Calculated properties

Within r²SCAN, IrCu (P-6m2) (remark: without LO-TO splitting) is found to have a top optical phonon of 244 cm⁻¹.
PdMgF6 (R-3) was studied in PET-OMAD-S (machine-learned potential) (remark: without LO-TO splitting), where its top optical phonon equals 592 cm⁻¹.
Within PET-OMAD-S (machine-learned potential), FeSi-type PdGa (remark: without LO-TO splitting) is found to have a top optical phonon of 229 cm⁻¹.
InAl2As3 (Imm2) was studied in GGA-PBEsol (remark: without LO-TO splitting), where its top optical phonon equals 351 cm⁻¹.
Within GGA-PBEsol, MoGeC2 (R3m) (remark: without LO-TO splitting) is found to have a top optical phonon of 661 cm⁻¹.
half-Heusler LiZnAs (F-43m) was studied in PET-OMAD-S (machine-learned potential) (remark: without LO-TO splitting), where its top optical phonon equals 328 cm⁻¹.
L11 PtCu (R-3m) was studied in GGA-PBEsol (remark: without LO-TO splitting), where its top optical phonon equals 244 cm⁻¹.
Within PET-MAD-S 1.6 (machine-learned potential), rock-salt LaAs (remark: without LO-TO splitting) is found to have a top optical phonon of 135 cm⁻¹.
YGa2 (P6/mmm) was studied in LDA (remark: without LO-TO splitting), where its top optical phonon equals 282 cm⁻¹.
ZrWAlC (P63mc) was studied in GGA-PBEsol (remark: without LO-TO splitting), where its top optical phonon equals 660 cm⁻¹.
CsCl-type YTl (Pm-3m) was studied in GGA-PBEsol (remark: without LO-TO splitting), where its top optical phonon equals 104 cm⁻¹.
WVC2 (P-3m1) was studied in r²SCAN (remark: without LO-TO splitting), where its top optical phonon equals 691 cm⁻¹.
Within GGA-PBE, B2 CoAl (Pm-3m) (remark: without LO-TO splitting) is found to have a top optical phonon of 327 cm⁻¹.
When BaO (Fm-3m) at ambient pressure is measured, the highest zone-centre phonon is 146 cm⁻¹ (infrared TO mode). Within GGA-PBEsol, rock-salt BaO (Fm-3m) (at a pressure of 1.5 GPa) (remark: doubtful; without LO-TO splitting) is found to have a top optical phonon of 91 cm⁻¹.
Within PET-OMAD-S (machine-learned potential), ScAg2In (Fm-3m) (remark: without LO-TO splitting) is found to have a top optical phonon of 201 cm⁻¹.
Within PET-OMAD-S (machine-learned potential), Cd3Se2Te (P-3m1) (remark: without LO-TO splitting) is found to have a top optical phonon of 150 cm⁻¹.
Within PET-OMAD-S (machine-learned potential), B2 TaMo (remark: without LO-TO splitting) is found to have a top optical phonon of 226 cm⁻¹.
CsCl-type LaIn was studied in GGA-PBEsol (remark: without LO-TO splitting), where its top optical phonon equals 104 cm⁻¹.
Within GGA-PBEsol, MoVC (P3m1) (remark: without LO-TO splitting) is found to have a top optical phonon of 685 cm⁻¹.
When CuGaSe2 (I-42d) is measured, the highest zone-centre phonon is 273 cm⁻¹ (chalcopyrite, single crystal, E mode, Raman). Within GGA-PBEsol, chalcopyrite CuGaSe2 (I-42d) (remark: without LO-TO splitting) is found to have a top optical phonon of 243 cm⁻¹.
BaMg2Bi2 (P-3m1) was studied in GGA-PBEsol (remark: without LO-TO splitting), where its top optical phonon equals 225 cm⁻¹.
Within r²SCAN, TiWCuAl (F-43m) (remark: without LO-TO splitting) is found to have a top optical phonon of 297 cm⁻¹.
When ZnTe (F-43m) is measured, the highest zone-centre phonon is 177 cm⁻¹ (zinc blende, single crystal, 300 K, off-resonance Raman). zinc-blende ZnTe was studied in GGA-PBEsol (remark: without LO-TO splitting), where its top optical phonon equals 186 cm⁻¹.
Within GGA-PBEsol, KH (Fm-3m) (remark: doubtful; without LO-TO splitting) is found to have a top optical phonon of 470 cm⁻¹.